When CaLaGe3 (Cmcm) is calculated with r2SCAN, the enthalpy of formation is -0.62 eV per atom.

When B1 MgS is calculated with HSE06, the calculated lowest direct bandgap is 4.86 eV, the density is 2.67 g/cm^3 and the formation energy ΔEcp relative to the most competing phases is -801 meV per atom. In the lab, it shows a density of 2.68 g/cm³ (cubic, theoretical density).

When Y3GaN2 (P63/mmc) is calculated with r2SCAN, the mean atomic volume is 18.0 Å^3/atom.

We ran r2SCAN on Pd5Ge2 (C2/c) and found that its K0 is 144 GPa.

When Rb2K2OI2 (I4/mmm) is calculated with HSE06, the calculated band gap Eg is 2.44 eV.

When ScTi2VC3N (Amm2) is calculated with r2SCAN, the magnetization M is 0.00 μB/atom.

When Cu5Au4Al (P4/m) is calculated with r2SCAN, the enthalpy of formation is -0.12 eV per atom.

When ZnAlBS4 (I-4) is calculated with HSE06, the calculated lowest direct bandgap is 4.09 eV.

We ran r2SCAN on 4H-SnS2 and found that its calculated band gap Eg is 1.78 eV. Experiment gives SnS2 (P63mc) a band gap of 2.22 eV (4-layer polytype, optical absorption).

When CuAuIn2Te2Se2 (C2) is calculated with r²SCAN+rVV10, the mean atomic volume is 28.4 Å^3/atom.

We ran r2SCAN on Sr2Zn5Si3 (P4mm) and found that its enthalpy of formation is -0.36 eV per atom.

We ran r²SCAN+rVV10 on a neutral Hg vacancy in CuHg2AlSe4 (I-4) and found that its vacancy-induced change in total magnetic moment is 0.00 μ_B.